Formula; Space group; Case; Functional; Remark; top zone-centre optical mode [cm^-1]; expt.
zinc-blende copper monoxide; -; uniaxially strained by -2.4% along [110]; DFT (LDA); without LO-TO splitting; 394; unstrained CuO (monoclinic tenorite, C2/c): highest zone-centre phonon = 633.5 cm⁻¹ (powder, in situ Raman)
tetragonal Al5P2As3; I-4m2, No. 119; under biaxial strain of -1% in the (110) plane; DFT-PBEsol; without LO-TO splitting; 443; -
trigonal MoAlGe; P3_212, No. 153; using the MoSiGe cell parameters; DFT-HSE06; without LO-TO splitting; 389; -
tetragonal SrCuTeF; P4/nmm, No. 129; -; DFT-PBEsol; without LO-TO splitting; 268; -